PBEsol predicts that AgLi7O4 (Cm) (at the lattice parameters of NaLi7O4) has a conduction-band effective mass of 0.66 m_e.
GLLB-SC gives elpasolite dipotassium sodium aluminum hexafluoride a computed E_gap of 12.8 eV.
PBEsol predicts that smithsonite (zinc(II) carbonate) (R-3c) (P = 15 GPa) (remark: without LO-TO splitting) has a highest optical phonon frequency at Γ of 1470 cm⁻¹. In the lab, ZnCO3 (R-3c) at ambient pressure shows a highest zone-centre phonon of 1408 cm⁻¹ (powder, Raman).
PET-MAD-S 1.6 (machine-learned potential) gives Sc3GaN4 (R-3m) a V/N of 11 A^3/atom.
r2SCAN predicts that MgRh6P4 (P-6m2) ((0001) plane strained biaxially by +2%) has a V/N of 14 A^3/atom. In experiments on unstrained MgRh6P4 (P-6m2), the volume is 13.69 Å³/atom (diffraction).
r2SCAN gives AgLiCuS2 (I-4m2) a density of states N(E) averaged over approximately EF ± 0.2 eV of 0.553 states/eV per atom.
MACE-MPA-0 (machine-learned potential) predicts that CuZnO2 (P3m1) has a ΔHf of -1.1 eV per atom.
LDA predicts that Ti3Pt3Ge2Si (C222_1) (remark: doubtful: it includes the strain energy of another functional's geometry) has an energy relative to the I-4m2 ordering of -1.390 meV per atom.
r2SCAN gives RuNiSi4 (P4/mmm) a density of states N(E) averaged over approximately EF ± 0.2 eV of 0.338 states/eV per atom.
PET-MAD-S 1.6 (machine-learned potential) gives a two-dimensional crystal of SnPt2Se6 (biaxially strained in plane by +0.5%) a strain-induced change in total energy of 0.559 meV per atom and a mean in-plane stress (σxx + σyy)/2 (negative in compression) of 0.434 N/m.
LDA gives ordered Si0.5Ge0.5 (P-3m1) ((0001) plane strained biaxially by +4.5%) a strain-induced change in total energy of 50.68 meV per atom and an average in-plane normal stress (+ tensile, − compressive) of 7.961 GPa.
r2SCAN gives CdHg2Zn2Te5 (Imm2) (+0.75% uniaxial strain along [100]) a strain-induced change in total energy of 0.273 meV per atom and a uniaxial normal stress (compression negative) of 0.359 GPa.
HSE06 gives A-lanthanum(III) oxide ((0001) plane strained biaxially by +0.5%) a computed E_gap of 5.2 eV. When unstrained La2O3 (hexagonal, P-3m1) is measured, the band gap is 5.8 eV.
PBE gives Li4SnH4 (I4/m) a density of states N(E) averaged over approximately EF ± 0.2 eV of 0.159 states/eV per atom.
r2SCAN gives NbTiSi4 (Amm2) a density of states N(E) averaged over approximately EF ± 0.2 eV of 0.376 states/eV per atom.
RPBE predicts that Fe4Co3Pt (P4/mmm) has a computed E_gap of 0.0 eV.